RbCdCl₃ (rubidium cadmium chloride) in #123 | r2SCAN+rVV10 | formation energy: -1.78 eV/atom; vs measured: RbCdCl3 (Pnma): formation enthalpy = -856.3 kJ/mol (by solution calorimetry)
Na7Fe2O2F9 in C2/m | r2SCAN+U | formation energy: -2.62 eV/atom
TlCr3V2S8 in Cm | r2SCAN | formation energy: -1.08 eV/atom
BiEuO₄ in #70 | r2SCAN+rVV10 | formation energy: -1.91 eV/atom
MnSb₂O₆ (manganese antimonate) in #136 | PBE+U | formation energy: -1.81 eV/atom
PtMgLiSb in #216 | PBE | formation energy: -0.45 eV/atom
PbThF6 in C2 | r2SCAN+rVV10 | formation energy: -3.80 eV/atom
MgLiF₃ in #12 | r2SCAN0 | formation energy: -3.60 eV/atom